Computed values

Task: estimate the PET-OMat-S (machine-learned potential) result for Co7Cu3 (Amm2) (+1% uniaxial strain along [010]).
Answer: cell volume per atom 11.2 Å³/atom

Task: estimate the PET-MAD-S 1.6 (machine-learned potential) result for orthorhombic ordered InTe0.5S0.5 (Fmmm, No. 69).
Answer: lowest zone-centre optic mode frequency (negative when imaginary) -45.24 cm⁻¹

Q: What does LDA give for cubic ordered ZnSe0.25S0.75 (P-43m, No. 215)?
A: The ν_H is 0.311, the longitudinal sound velocity v_l (polycrystalline) is 5.287 km s⁻¹, the transverse acoustic velocity v_T in polycrystalline form is 2.768 km s⁻¹ and the Debye characteristic temperature from elastic data is 342.8 K.

Q: What does SCAN give for tetragonal CrZr4C2N3 (I4/mmm, No. 139) (on the lattice of Zr4TiC2N3)?
A: The electronic DOS in a window of about ±0.2 eV centered on the Fermi energy is 0.503 states/eV per atom, the spin polarization around the Fermi energy is -4.39 % and the highest spin magnetic moment among all atomic sites is 0.552 μ_B.

Q: What does HSE06@PBE give for orthorhombic B2NAs (Cmm2, No. 35)?
A: The computed bandgap is 1.13 eV.

Q: What does HSE06@PBE give for a sheet of GeBiInTe4 (remark: doubtful)?
A: The electron affinity (EA) is 4.72 eV.

Q: What does MACE-MPA-0 (machine-learned potential) give for trigonal ordered Ge0.5Sn0.5TiC (P3m1, No. 156)?
A: The cell volume per atom is 16.7 Å³/atom.

Task: estimate the LDA result for orthorhombic LiAgS (Cmcm, No. 63) (-2% biaxial strain in the (010) plane).
Answer: strain energy per atom 2.248 meV atom⁻¹

Q: What does PBE+D3(BJ) give for Pt2SSe3 (P3m1) (+2.4% uniaxial strain along [11-20], other dimensions held) (remark: doubtful)?
A: The electronic DOS in a window of about ±0.2 eV centered on the Fermi energy is 0.206 states/eV per atom.

Task: estimate the PBEsol result for rhombohedral ordered Cd0.2Hg0.2Zn0.6S (R3m, No. 160) (-1.6% biaxial strain in the (0001) plane).
Answer: cell volume per atom 21.0 Å³/atom

Q: What does PBE give for tetragonal NiPt2Fe (P4/mmm, No. 123)?
A: The cell volume per atom is 13.8 Å³/atom.

Task: estimate the GFN1-xTB (tight binding) result for trigonal ordered WS1.25Se0.75 (P3m1, No. 156) (-0.5% biaxial strain in the (0001) plane).
Answer: cell volume per atom 17.5 Å³/atom

Q: What does optB86b-vdW give for cubic Al4As3N (P-43m, No. 215) (remark: doubtful)?
A: The electronic DOS in a window of about ±0.2 eV centered on the Fermi energy is 0.034 states/eV per atom.

Q: What does r²SCAN give for orthorhombic Ni4Pd4CoFe3 (Pmm2, No. 25)?
A: The electronic DOS in a window of about ±0.4 eV centered on the Fermi energy is 0.594 states/eV per atom, the spin polarization around the Fermi energy is -56.32 % and the highest spin magnetic moment among all atomic sites is 3.408 μ_B.

Task: estimate the PBEsol result for K2NiF4-type Rb2MgF4 (I4/mmm).
Answer: Hill shear modulus 22.76 GPa, Young's modulus E in the Hill approximation 58.53 GPa, elastic stiffness c11 87.50 GPa, elastic stiffness c12 29.89 GPa and elastic stiffness c13 24.98 GPa

Q: What does PBE give for monoclinic WHfO4 (Pc, No. 7) (-2.25% biaxial strain in the (100) plane, other dimensions held)?
A: The mean nearest-neighbor separation is 1.979 Å, the d_min(Hf–first shell) is 2.017 Å and the maximum first-shell Hf–neighbour separation r_max is 2.524 Å.

Task: estimate the PBE result for monoclinic In3Ag3Li2 (Cm, No. 8) (+3% biaxial strain in the (001) plane, other dimensions held).
Answer: computed bandgap 0.00 eV

Experiment gives ZrS2 (P-3m1) a formation enthalpy of -577.4 kJ/mol, or -1.995 eV/atom (hexagonal, 298 K).
Q: What does PBE+D3(BJ) give for trigonal ZrS2 (P-3m1, No. 164)?
A: The ΔH_f is -1.66 eV/atom.

Task: estimate the RPBE result for a sheet of In2Ga2SSe3 (-0.75% biaxial strain in its plane).
Answer: average electron effective mass 0.24 m_0

Q: What does LDA give for orthorhombic Co3NiSi8 (Cmmm, No. 65)?
A: The electronic DOS in a window of about ±0.4 eV centered on the Fermi energy is 0.272 states/eV per atom.

In experiments on AlLaO3 (R-3c), the band gap is 5.6 eV (single crystal, optical measurement).
Q: What does PBE0@PBE give for rhombohedral perovskite AlLaO3?
A: The computed bandgap is 6.69 eV.

Task: estimate the r2SCAN+D4 result for hexagonal Tl6Au4Rb (P-6m2, No. 187) (remark: doubtful: it includes the strain energy of another functional's geometry).
Answer: ΔH_f -0.12 eV/atom

Q: What does PBEsol give for cubic GaAgPtIn (F-43m, No. 216)?
A: The ΔH_f is -0.07 eV/atom.

Q: What does LAK give for W2MoCrC4 (Pmm2) (-1.5% biaxial strain in the (001) plane)?
A: The electronic DOS in a window of about ±0.2 eV centered on the Fermi energy is 0.188 states/eV per atom.